Calculations on an Al substitutional on Hg (AlHg) (next to 4 Te) in Cd3Hg2Se2Te3 (space group Cm) (1 in 6) with DFT (r2SCAN) yield a unit cell dimension a of 7.872 Å, a b of 4.538 Å, a lattice constant c of 18.49 Å, a ⟨dNN⟩ (dopant site, 4-fold coordination) of 2.644 Å and a volume change per atom of -0.491 %.

With DFT-PBEsol, we obtain for an Ag substitutional on Zn (AgZn) in ZnHgSSe (space group R3m) (25% Ag) a unit cell dimension a of 4.092 Å, a lattice constant c of 20.01 Å, a ⟨dNN⟩ (dopant site, 4-fold coordination) of 2.515 Å and a volume change per atom of 1.269 %.

With DFT-PBEsol, we obtain for a Mo substitutional on Co (MoCo) in intermetallic ZrCo2 (space group Fd-3m) (6.25% Mo) a unit cell dimension a of 6.862 Å, a ⟨dNN⟩ (dopant site, 6-fold coordination) of 2.435 Å and a volume change per atom of 2.375 %.

With PBE+D3(BJ), we obtain for Pt3Se4Te2 (space group P3m1) a unit cell dimension a of 3.876 Å, a lattice constant c of 14.62 Å, a mass per unit volume of 10.09 g/cm^3, a mean nearest-neighbor separation of 2.583 Å and an average interlayer spacing of 14.62 Å.

Calculations on a Li substitutional on Sn (LiSn) in romarchite (SnO) (1 in 16) with PBE+D3(BJ) yield a unit cell dimension a of 3.814 Å, a lattice constant c of 4.731 Å, a ⟨dNN⟩ (dopant site, 4-fold coordination) of 2.018 Å and a volume change per atom of -1.392 %.

With PBE+D3(BJ), we obtain for a Fe substitutional on W (FeW) (site 1 of 4) in W4SSe7 (space group P3m1) (1 in 12) a unit cell dimension a of 3.258 Å, a lattice constant c of 25.37 Å, a ⟨dNN⟩ (dopant site, 6-fold coordination) of 2.439 Å and a volume change per atom of -0.562 %.

Calculations on AgSbTe2 (space group R-3m) with DFT (r2SCAN) yield a unit cell dimension a of 4.335 Å and a lattice constant c of 20.87 Å. As measured, AgSbTe2 (R-3m) has a = 4.295, c = 21.073 Å (neutron powder diffraction).

With DFT-PBEsol, we obtain for thortveitite-type In2Ge2O7 (space group C2/m) a unit cell dimension a of 6.654 Å, a b of 8.868 Å, a lattice constant c of 4.960 Å, a mass per unit volume of 5.649 g/cm^3, a mean nearest-neighbor separation of 1.823 Å and a conventional-cell β of 102.1 °. In the lab, it shows a = 6.647, b = 8.773, c = 4.918 Å (300 K, X-ray diffraction, on the paper's own axes).

Calculations on intermetallic WMo (space group Imma) with DFT-PBEsol yield a unit cell dimension a of 3.145 Å, a b of 4.447 Å, a lattice constant c of 8.885 Å, a mass per unit volume of 14.96 g/cm^3, a mean nearest-neighbor separation of 2.720 Å and a shortest interatomic distance of 2.720 Å.

With DFT (r2SCAN), we obtain for an O substitutional on N (ON) (site 1 of 3) in In2Al2N3As (space group Pm) (8.33% O) a unit cell dimension a of 5.564 Å, a b of 3.544 Å, a lattice constant c of 6.304 Å, a ⟨dNN⟩ (dopant site, 2-fold coordination) of 1.809 Å and a volume change per atom of 0.918 %.

Calculations on intermetallic RuCuAl2 (space group P4/mmm) with DFT-PBEsol yield a unit cell dimension a of 3.040 Å, a lattice constant c of 5.648 Å, a mass per unit volume of 6.954 g/cm^3, a mean nearest-neighbor separation of 2.561 Å and a shortest interatomic distance of 2.550 Å.

With DFT-PBEsol, we obtain for a P substitutional on Ge (PGe) in Si2GeSn (space group P-4m2) (1 in 8) a unit cell dimension a of 4.088 Å, a lattice constant c of 5.730 Å, a ⟨dNN⟩ (dopant site, 4-fold coordination) of 2.366 Å and a volume change per atom of -0.626 %.

With DFT (r2SCAN), we obtain for N substituting for O (next to 2 Sn) in Ba2ZrSnO6 (space group P4/mmm) (16.7% N) a unit cell dimension a of 5.912 Å, a lattice constant c of 4.227 Å, a ⟨dNN⟩ (dopant site, 2-fold coordination) of 2.114 Å and a volume change per atom of 1.911 %.

Calculations on φ-AgIn2 (space group I4/mcm) with DFT-PBE (remark: doubtful: the cell may not be fully relaxed) yield a unit cell dimension a of 6.947 Å and a lattice constant c of 5.816 Å. Experiment gives AgIn2 (I4/mcm) a = 6.883, c = 5.615 Å (CuAl2 type).

Calculations on cubic TiH2 with DFT-PBE yield a unit cell dimension a of 4.419 Å, a mass per unit volume of 3.840 g/cm^3, a mean nearest-neighbor separation of 1.913 Å and a shortest interatomic distance of 1.913 Å. Measurements on it find a = 4.46 Å (γ, face-centred cubic) and a density of 3.75 g/cm³ (fcc).

Calculations on sodium platinum carbide (Na2PtC2) (space group P-3m1) with DFT (r2SCAN) yield a unit cell dimension a of 4.480 Å, a lattice constant c of 5.185 Å, a mass per unit volume of 4.884 g/cm^3, a mean nearest-neighbor separation of 1.957 Å and a shortest interatomic distance of 1.267 Å. Experimentally, Na2PtC2 (P-3m1) has a = 4.503, c = 5.205 Å (powder).

Calculations on Sn2Ge4Se3Te3 (space group Cm) with DFT-PBEsol yield a unit cell dimension a of 7.130 Å, a b of 12.49 Å and a lattice constant c of 7.354 Å.

With DFT-PBE, we obtain for titanium niobium nitride (Ti2NbN3) (space group Immm) a unit cell dimension a of 3.037 Å, a b of 4.312 Å, a lattice constant c of 9.169 Å, a mass per unit volume of 6.379 g/cm^3, a mean nearest-neighbor separation of 2.128 Å and a shortest interatomic distance of 2.117 Å.

Calculations on MoGeSi (space group I4mm) with DFT-PBE yield a unit cell dimension a of 3.278 Å and a lattice constant c of 8.085 Å.

With DFT-PBEsol, we obtain for scandium sulfide (ScS) (space group Immm) a unit cell dimension a of 3.642 Å, a b of 3.647 Å, a lattice constant c of 5.149 Å, a mass per unit volume of 3.740 g/cm^3, a mean nearest-neighbor separation of 2.575 Å and a mean bond length at the Sc site for 6-fold coordination of 2.576 Å. In experiments on ScS (Fm-3m), the density is 3.66 g/cm³ (x-ray).

With DFT-PBE, we obtain for intermetallic Fe7Ni (space group Im-3m) a unit cell dimension a of 5.703 Å.

Calculations on a B substitutional on C (BC) (site 5 of 8) in 24R-SiC (space group R3m) (4.17% B) with DFT-PBEsol yield a unit cell dimension a of 3.085 Å, a lattice constant c of 60.76 Å, a ⟨dNN⟩ (dopant site, 4-fold coordination) of 1.946 Å and a volume change per atom of 0.924 %.

With DFT (r2SCAN), we obtain for a Pt substitutional on Pd (PtPd) (11-fold site) in palladium cadmium selenide (Pd5CdSe) (space group P4/mmm) (10% Pt) a unit cell dimension a of 4.029 Å, a lattice constant c of 7.112 Å, a ⟨dNN⟩ (dopant site, 11-fold coordination) of 2.810 Å and a volume change per atom of 0.121 %.

Calculations on Sn5GeSi4 (space group Cm) with DFT-PBEsol yield a unit cell dimension a of 7.302 Å, a b of 4.216 Å and a lattice constant c of 17.76 Å.